Lu2V2O7(1 1 -1) (C2/m, monoclinic) | r2SCAN (remark: perhaps lowered by a distortion) | surface energy per unit area 1.07 J/m^2
Ba2YTaO6 (Fm-3m) | r2SCAN | bulk modulus K 151 GPa [observed: bulk modulus 157 GPa (powder, synchrotron X-ray diffraction in a diamond anvil cell)]
Zr5As2Te4 (C2/m, monoclinic) | r2SCAN | modulus of elasticity in shear 41 GPa | Young's modulus (Y) 105 GPa
Sr2LaCu4O8 (Cmmm, orthorhombic) | r2SCAN, with independent particles | k (film, λ = 193 nm) 0.71 | film refractive index at 193 nm 1.83 | thickness for OD 3 at 193 nm 148 nm
NaZn2GaTe4 (I-4) | r2SCAN with the gap of HSE06, with independent particles | maximum principal long-wavelength index of refraction 2.67 | E0 (Wemple-DiDomenico model) 4.1 eV
Y6AlSi2 (P-62m, hexagonal) | r2SCAN | E_form -0.53 eV per atom
Ca3AlAs3 (Pnma, orthorhombic) | r2SCAN | bulk modulus K 50 GPa
YTOS (I4/mmm, tetragonal) | HSE06 | computed minimum vertical gap between the valence and conduction bands 1.98 eV | computed SOC-corrected band gap 1.93 eV [observed: band gap 1.9 eV, band gap 1.9 eV (Ruddlesden-Popper type layered perovskite, tetragonal, powder, UV-vis diffuse reflectance spectroscopy)]
La2In3Sn3 (Pmmm) | r2SCAN | energy width of the hyperbolic regime 0.00 eV | CIE 1976 a,b chroma 5 | lightness in CIE L*a*b* colour space 87 | a* (CIE 1976 L*a*b*) 0.00 | b* 5 | minimum principal-axis plasma energy ħω_p,min 5.87 eV
Nb2MnFe3 (P6_3/mmc, hexagonal), u: 6.0, j: 1.15, double counting: fixed, bands: r2scan, kelvin: 600 | r2SCAN+DMFT at 600 K with U = 6 eV, J = 1.15 eV and a fixed double counting, paramagnetic, with an assumed rate for phonons | paramagnetic-state electrical resistivity at 600 K from dynamical mean-field theory 104 μΩ cm | Seebeck coefficient S of the paramagnetic phase at T = 600 K from DMFT -8 μV K⁻¹
Li2SiS3 (Cmc21) | AMSET without the carriers' screening of phonons (r2SCAN's bands fitted to HSE06's, with spin-orbit coupling) | μp at 600 K from AMSET 4 cm²/Vs | (S²σ)_max for hole doping (AMSET, T = 600 K) 6.3 μW/(cm K²) | S (AMSET, p = 10¹⁹ cm⁻³, T = 600 K) 505 μV K⁻¹ | maximum p-type thermoelectric figure of merit at 600 K (assumed κL) 0.32 | hole drift mobility along the second-best axis at T = 600 K from AMSET 3 cm²/Vs | polar optical phonon scattering rate of holes in the pure crystal at 600 K 260.4 per ps
Ta3O2 (Aem2, orthorhombic) | Boltzmann equation in r2SCAN (remark: without scattering by electrons; metallic, and in good metals electrons carry most of the heat; the lattice part leaves out scattering by electrons, so may be too high) | κL,max/κL,min at 300 K (r2SCAN, BTE) 1.74 | lowest directional κL at 300 K (r2SCAN, phonon BTE) 7.83 W/m·K | average κL at 300 K (BTE, r2SCAN) 10.24 W/m·K | average lattice thermal conductivity at 300 K for a grain size of 20 nm (r2SCAN) 2.83 W/m·K
ScTi(20-23) (P-6m2, hexagonal) | r2SCAN | surface energy per unit area 1.46 J/m^2
MgZnTeSe (R3m), (01-18) surface | r2SCAN+rVV10 | surface energy per unit area 0.51 J/m^2
CaIr2Ge2(0 0 1) (I4/mmm, tetragonal) | r2SCAN | WF 2.27 eV
InAsS3 (Cmc2_1, orthorhombic), gap: own, wavelength: 1064, thickness: 500 | r2SCAN with independent particles and HSEsol's gap, at 1064 nm | n at 1064 nm (for ħω < direct Eg) 3.195 | Δn at 1064 nm (for hν < direct Eg) 0.343
perovskite yttrium scandate | r2SCAN | computed energy band gap 5.05 eV [observed: YScO3 (amorphous): band gap 6.0 eV (film)]
lithium gallium oxide(1 1 0) (Pna2_1, orthorhombic) | r2SCAN+rVV10 (remark: may be polar) | surface energy per unit area 1.72 J/m^2
calcium orthogermanate (Cmc2_1, orthorhombic) | r2SCAN0, of the electrons alone, at long wavelengths | Δn 0.067 | refractive index 1.847
AlSb (F-43m) | r2SCAN, on the structure from HSEsol, of the electrons alone, at long wavelengths | index of refraction computed with r²SCAN 3.174 | r²SCAN-calculated refractive index anisotropy Δn 0.000 [observed: refractive index 3.2 (298 K)]
LaAu3Si2 (Cmcm, orthorhombic) | r2SCAN | density 11.28 g cm⁻³ | energy above the convex hull of competing phases 0 meV atom⁻¹ | cohesive energy of the solid 4.52 eV per atom | electronic DOS g(EF) 0.34 per eV per atom
Cs2Mg3SnP4 (Cm, monoclinic) | r2SCAN | density 3.44 g cm⁻³ | energy above the convex hull of competing phases 22 meV atom⁻¹ | cohesive energy of the solid 2.99 eV per atom
orthorhombic germanium(IV) sulfide | r2SCAN+rVV10 | electron density-of-states effective mass 3.66 m₀ | m*_DOS,h 9.38 m₀ | closest approach in energy of the next band to the lowest conduction band in the vicinity of the CBM 0.06 eV | smallest principal value of the conduction-band effective mass tensor 1.56 m₀ | heaviest principal electron mass 2.54 m₀ | absolute CBM offset between spin channels 0.00 eV
CaPdSn (Pnma) | r2SCAN+rVV10 | modulus of elasticity in shear 27 GPa | Young's modulus (Y) 73 GPa
Y9Al5S21 (R3) | r2SCAN, quasi-harmonic to first order | r²SCAN orientation-averaged coefficient of linear thermal expansion at 300 K 10.2 ×10⁻⁶ K⁻¹ | average linear thermal expansion coefficient from 300 to 1000 K calculated with r2SCAN 11.0 ×10⁻⁶ K⁻¹ | r2SCAN-calculated mean Grüneisen constant at 300 K 1.142 | (∂P/∂T)_V at 300 K (r2SCAN) 2.00 MPa/K
CrVMoO7 (P-1) | Boltzmann equation in r2SCAN+U (remark: without scattering by spins) | ratio of maximum to minimum directional lattice thermal conductivity at 300 K from the Boltzmann transport equation with r2SCAN+U 1.51 | smallest principal value of the lattice thermal conductivity tensor at 300 K from the Boltzmann transport equation with r²SCAN+U 2.06 W/m·K | orientation-averaged phonon thermal conductivity at T = 300 K from r²SCAN+U Boltzmann transport calculations 2.48 W/m·K
Ca2Co4Ge3P (P4mm, tetragonal) | r2SCAN+rVV10 | density 6.12 g cm⁻³ | energy above the convex hull of competing phases 1 meV atom⁻¹ | cohesive energy of the solid 4.54 eV per atom | electronic DOS g(EF) 0.41 per eV per atom
CdNpO4 (C2/m, monoclinic) | HSE06 | computed energy band gap 2.46 eV
Ba4Ag3Zn (Pmm2, orthorhombic) | r2SCAN | clean-limit coherence length (r2SCAN) 2787 nm | clean-limit London penetration depth (r2SCAN) 76 nm | electron–phonon coupling constant times mean square phonon energy 25.2 meV² | Allen-Dynes logarithmic average frequency ωln calculated with the r2SCAN functional 6.5 meV
Sn2SeS (P2_1/c, monoclinic) | HSE06 | computed energy band gap 1.14 eV
IrSbTe (P2_13, cubic) | r2SCAN+D4, without spin-orbit coupling | effective mass of electrons 0.91 m₀
Ba4AlSi3 (Amm2, orthorhombic) | r2SCAN | cell volume per atom 33.3 A^3/atom